compound, symmetry, system, theory, remark, volume [Å³ per atom], measured
hcp Cd, No. 194, at 1.5 GPa, optB88-vdW, "doubtful: the k-mesh, or the interpolation on it, may be too coarse", 21.4, Cd (P63/mmc) at ambient pressure: volume 21.59 Å³/atom (diffraction)